Computed values

Q: What does Stillinger-Weber (force field) give for Cd3Zn3STe5 [Cm, no. 8]?
A: The bulk modulus K is 52 GPa.

Q: What does GGA-PBEsol give for zirconium germanate (ZrGeO4) [Cmmm, no. 65] (remark: doubtful)?
A: The E_form is -2.56 eV atom⁻¹.

Q: What does r²SCAN+rVV10 give for silicon (Si) (at 1.5 GPa)?
A: The polycrystalline Poisson's ratio ν (Hill average) is 0.232, the longitudinal sound velocity v_l (polycrystalline) is 9.137 km s⁻¹, the v_t (polycrystal) is 5.396 km s⁻¹ and the θ_D from elastic constants is 658.5 K.
Experimentally, Si (Fd-3m) at ambient pressure has a longitudinal speed of sound of 8.43 km/s (approximate), a transverse speed of sound of 5.35 km/s (298 K, isotropic average from elastic moduli) and a Debye temperature of 645 K (compiled low-temperature limit). Experimentally, Si (diamond, Fd-3m) at ambient pressure has a Poisson's ratio of 0.27 (single crystal, 300 K).

Task: estimate the r²SCANh result for Pb2HfTiO6 [Pmm2, no. 25] (+0.75% uniaxial strain along [010]).
Answer: computed E_g 3.49 eV

Q: What does PET-OMat-S (machine-learned potential) give for alpha-copper indium diselenide?
A: The V/N is 25.4 A^3/atom.
Experimentally, it has a volume of 24.29 Å³/atom (diffraction).

Q: What does GFN1-xTB (tight binding) give for TaNb3S4Se4 [P3m1] (+3.6% biaxial strain in the (0001) plane) (remark: doubtful: the average over energy may be far from the value at the Fermi level itself, and can even change the other way)?
A: The DOS within ~0.4 eV of E_F is 0.970 states/eV per atom.

Task: estimate the GGA-PBE result for zinc sulfate (ZnSO4) [F-43m, no. 216].
Answer: m_e* 0.50 m₀

Task: estimate the GGA-PBE result for NdRh3C [Pm-3m, no. 221] (-1.5% biaxial strain in the (001) plane) (remark: doubtful).
Answer: DOS within ~0.2 eV of E_F 4.477 states/eV per atom

Q: What does MACE-MPA-0 (machine-learned potential) give for TiTaGe2 [Pmm2, no. 25] (-1% biaxial strain in the (100) plane)?
A: The V/N is 16.3 A^3/atom.

Task: estimate the GGA-PBE result for L12 Cu3Zn.
Answer: average Fermi velocity 10.28 10⁵ m/s

Q: What does HSE03 give for SnHfO4 [Cmmm, no. 65]?
A: The computed E_g is 3.50 eV.

Task: estimate the GGA-PBE result for InAl2N3 [P3m1].
Answer: computed min. direct gap 1.169 eV

Task: estimate the PBE+D3(BJ) result for cesium tin(IV) iodide (Cs2SnI6) [Fm-3m, no. 225] (-1% uniaxial strain along [001]).
Answer: V/N 44.4 A^3/atom
When unstrained Cs2SnI6 (Fm-3m) is measured, the volume is 43.67 Å³/atom (293 K, diffraction).

Q: What does HSE06@PBE give for w-BN [P63mc] (-3% biaxial strain in the (10-10) plane)?
A: The computed min. direct gap is 9.487 eV.
When BN (hexagonal (h-BN), P63/mmc) is measured, the smallest direct gap is 6.4 eV (film, 300 K, photocurrent spectroscopy).

Q: What does GGA-PBE give for PbSi5C6 [P3m1, no. 156] (remark: doubtful: the gap is so narrow that the bands may be inverted)?
A: The orientationally averaged effective hole mass (harmonic average) is 0.626 m₀.

Q: What does WC give for PbGe9 [R3m]?
A: The E_form is 0.09 eV atom⁻¹.

Q: What does GGA-PBEsol give for Rb2Au2I5Cl [Cm, no. 8] (-2% biaxial strain in the (100) plane)?
A: The V/N is 36.2 A^3/atom.

Task: estimate the PBE+D3(BJ) result for rock-salt lithium hydride (-1.5% uniaxial strain along [110]).
Answer: minimum optical phonon frequency ω_min at the Γ point (imaginary modes negative) 663.8 cm^-1

Q: What does revTPSS give for a nanosheet of WMoTe4?
A: The electron affinity (EA) is 3.62 eV.

Task: estimate the LDA result for Sc2VN3 [P-3m1, no. 164] (+2.4% uniaxial strain along [11-20]).
Answer: lattice parameter along the a axis 3.036 Å, cell length c 7.396 Å, ρ_calc 5.072 g/cc, mean distance to the closest neighbouring atom 2.115 Å, distance from nitrogen to the closest atom in its first coordination shell 2.060 Å and longest N–neighbour distance in the first coordination sphere 2.198 Å

Q: What does r²SCAN+rVV10 give for SnPtS4 [P-3m1, no. 164] (remark: without LO-TO splitting)?
A: The maximum zone-center phonon frequency (no LO-TO splitting) is 363 cm^-1.

Q: What does r²SCAN+D4 give for In4SeS3 [P1] (-0.75% biaxial strain in the (001) plane)?
A: The orientationally averaged effective hole mass (harmonic average) is 0.371 m₀.

Task: estimate the rev-vdW-DF2 result for La2GeBr2 [R-3m, no. 166] (on the lattice of La2GeI2) (remark: doubtful).
Answer: orientationally averaged effective hole mass (harmonic average) 0.957 m₀

Task: estimate the PET-MAD-S 1.6 (machine-learned potential) result for TaCu [R-3m] (+1.5% biaxial strain in the (0001) plane).
Answer: elastic strain energy 7.090 meV/atom and direction-averaged in-plane stress σ_ip (positive for tension) 4.563 GPa

Q: What does GGA-PBEsol give for a nanosheet of MoSSe?
A: The computed E_g is 1.69 eV.

Task: estimate the GGA-PBEsol result for Ba3S2Se [P-6m2, no. 187].
Answer: computed min. direct gap 2.135 eV

Q: What does PBE+U give for GdFeCo3C [P6/mmm]?
A: The total magnetic moment per atom is 0.52 μB/atom.

Q: What does r²SCAN give for AgCu2Al [F-43m, no. 216]?
A: The DOS within ~0.2 eV of E_F is 0.252 states/eV per atom and the average Fermi velocity is 12.97 10⁵ m/s.

Task: estimate the GGA-PBE result for MnCo2Ni [Pmma, no. 51] (+1% uniaxial strain along [010]).
Answer: V/N 11.1 A^3/atom

Q: What does GGA-PBE give for double perovskite MgBa2TeO6?
A: The minimum optical phonon frequency ω_min at the Γ point (imaginary modes negative) is 116.9 cm^-1.

Task: estimate the LDA result for Y2HfGeO7 [Cm] (at 7.5 GPa).
Answer: computed E_g 2.32 eV

Task: estimate the HSE result for Ba2ZrTiO6 [Amm2].
Answer: computed E_g 4.28 eV
Measurements on Ba2ZrTiO6 (alloy, Pm-3m) find a band gap of 3.3 eV (diffuse reflectance).